DFT results

C4H8Cd3N6O10S2 [P2_1/c] was studied in r2SCAN+rVV10, where its volume equals 11.4 Å³/atom. Experiment gives it a volume of 11.54 Å³/atom (296 K, diffraction).
RbCoBr3 [P63/mmc] was studied in r2SCAN+U+rVV10, where its volume equals 29.0 Å³/atom.
In2HfS3 [P2_1/m] was studied in r2SCAN+rVV10, where its volume equals 24.2 Å³/atom.
Within r²SCAN, HfGeAs [P4/nmm] is found to have a volume of 18.4 Å³/atom.